Calculated properties

B3LYP predicts that ordered Mg$_{0.5}$Zn$_{0.5}$O (space group P$\bar{4}$m2) (-1% biaxial strain in the (001) plane) has a calculated E$_{g}$^dir of 3.859 eV. When Mg0.5Zn0.5O (alloy, P63mc) is measured, the band gap is 4.5 eV (film).

HSE06 hybrid DFT predicts that Nb1 Pt2 (space group I4/mmm) has a single-crystal elastic constant C13 of 175.1 GPa, a single-crystal elastic constant C33 of 480.9 GPa, a single-crystal elastic constant C44 of 96.10 GPa and a Poisson's ratio (Hill) of 0.351.

DFT (PBEsol) gives Ag4Mg2InGa (space group P4/mmm) a Θ$_{D}$ (elastic) of 239.3 K.

LAK gives Cu2 Ge1 Se2 Te2 Zn1 (space group Fmm2) (remark: doubtful: it includes the strain energy of another functional's geometry) an E$_{form}$ of -0.33 eV per atom.

DFT (PBEsol) predicts that Cr1 Mo4 (space group I4/m) has a single-crystal elastic constant C33 of 492.9 GPa, a single-crystal elastic constant C44 of 102.0 GPa, a Poisson's ratio (Hill) of 0.309, a polycrystalline longitudinal sound velocity of 6.640 km s⁻¹, a speed of sound (shear waves, polycrystal) of 3.493 km s⁻¹ and a Θ$_{D}$ (elastic) of 476.2 K.

r2SCAN meta-GGA predicts that Cu1 Ga3 Mg3 Pt2 (space group P$\bar{6}$2m) has a cell volume per atom of 16.3 A^3/atom.

DFT (PBEsol) predicts that Ba2 O9 V3 (space group P2$_{1}$) (-0.5% biaxial strain in the (001) plane) has a magnetization M of 0.07 μB per atom.

PET-OMat-S (machine-learned potential) gives Mo2 Si4 Ta1 Ti1 (space group Pmm2) a bulk elastic modulus of 173 GPa.

DFT (PBEsol) gives Zr2VAl3 (space group R-3m) (-1.2% uniaxial strain along [0001]) a magnetization M of 0.00 μB per atom.

r2SCAN meta-GGA gives Al3 As2 Li1 Se2 (space group P$\bar{4}$m2) a harmonic average of the effective mass of holes over crystal directions of 0.470 m0.

PET-OMat-S (machine-learned potential) predicts that Ac1 Na2 S4 Y1 (space group P2/m) has an E$_{form}$ of -1.83 eV per atom.

RS-DDH predicts that Li2ZrI6 (space group R-3) has a calculated E$_{g}$^dir of 3.243 eV.

DFT (PBEsol) predicts that ScAlB2N4 (space group Pm) has an average ε$_{∞}$ of 6.160, a zero-frequency electronic refractive index (directional average) of 2.482 and a lowest zone-center optical phonon frequency (negative if imaginary) of 62.92 cm⁻¹.

DFT (PBEsol) predicts that CdIn2SnAs4 (space group I-42m) (remark: without LO-TO splitting) has a highest-frequency Γ mode without LO–TO splitting of 221 cm⁻¹.

AM05 gives LaAgGa2 (space group R-3m) a lowest zone-center optical phonon frequency (negative if imaginary) of 92.66 cm⁻¹.

DFT-LDA gives Ag1 Ba1 Te3 Y1 (space group Cmcm) (remark: doubtful: it includes the strain energy of another functional's geometry) an E$_{form}$ of -1.26 eV per atom.

B3PW91 predicts that In5GaP6 (space group P3m1) has a calculated E$_{g}$^dir of 1.616 eV.

r2SCAN meta-GGA predicts that GeS$_{2}$ (germanium(IV) sulfide) (space group I$\bar{4}$2d) (+2.4% uniaxial strain along [110]) has a calculated E$_{g}$^dir of 3.178 eV.

DFT-LDA predicts that Mg5STe4 (space group I-4m2) has a cell volume per atom of 29.8 A^3/atom.

HSE06 hybrid DFT gives In4As2NP (space group Cm) a cell volume per atom of 24.0 A^3/atom.

GFN1-xTB (tight binding) predicts that C4 Nb1 Ti7 (space group R3m) (remark: without LO-TO splitting) has a highest-frequency Γ mode without LO–TO splitting of 619 cm⁻¹.

LDA+U predicts that GdGaO3 (space group R-3c) (on the lattice of GdAlO3) has a magnetization M of 1.40 μB per atom.

r2SCAN meta-GGA predicts that Ta3Zr2CN4 (space group P3m1) (on the lattice of Ta3Nb2CN4) (remark: doubtful) has a phonon-limited electrical resistivity ρ$_{c}$ at 300 K of 404.8 μΩ cm.

r2SCAN meta-GGA predicts that Au1 Ge3 Sr1 (space group I4mm) has a basal-plane ρ$_{e}$-ph at 300 K of 16.95 μΩ cm, a phonon-limited electrical resistivity ρ$_{c}$ at 300 K of 93.39 μΩ cm, an electron-phonon coupling strength λ of 0.482 and an electron mean free path at 300 K of 8.768 nm.

MACE-MPA-0+D3(BJ) (machine-learned potential) predicts that orthorhombic antimony triselenide (+1% uniaxial strain along [001]) has an E$_{strain}$ of 0.300 meV/atom and a longitudinal stress in uniaxial tension (+) or compression (−) of 0.343 GPa.

vdW-DF3-opt1 predicts that Pt4 Sb4 Zr3 (space group I$\bar{4}$2m) (remark: doubtful: it includes the strain energy of another functional's geometry) has an E$_{form}$ of -0.86 eV per atom.

DFT (PBEsol) predicts that As2 Mg1 (space group I4$_{1}$22) (+5.4% shear strain between [110] and [001]) (remark: without LO-TO splitting) has a highest-frequency Γ mode without LO–TO splitting of 298 cm⁻¹.

DFT (PBEsol) predicts that Cu1 Pd2 Sc1 (space group P4/mmm) has an E$_{form}$ of -0.71 eV per atom.

PET-MAD-S 1.6 (machine-learned potential) gives Rb2 S1 Sb2 Te3 (space group P1) an E$_{form}$ of -0.68 eV per atom.

DFT (PBEsol) predicts that CsRbSe (space group P42/mmc) has a harmonic average of the effective mass of holes over crystal directions of 1.822 m0, a shear modulus (VRH average) of 5.69 GPa, a Hill Young's modulus E$_{H}$ of 15.09 GPa, a single-crystal elastic constant C11 of 21.95 GPa and a single-crystal elastic constant C12 of 12.20 GPa.

HISS+SOC predicts that B2 Ba4 Br1 Cl1 O6 (space group P3m1) has a cell volume per atom of 20.3 A^3/atom.

G0W0+BSE gives Sr$_{2}$PbO$_{4}$ (strontium orthoplumbate) (space group P2$_{1}$/m) (at 4 GPa) a binding energy of the lowest zero-momentum exciton of 0.774 eV and a photon energy of the first optically allowed exciton resonance of 2.549 eV.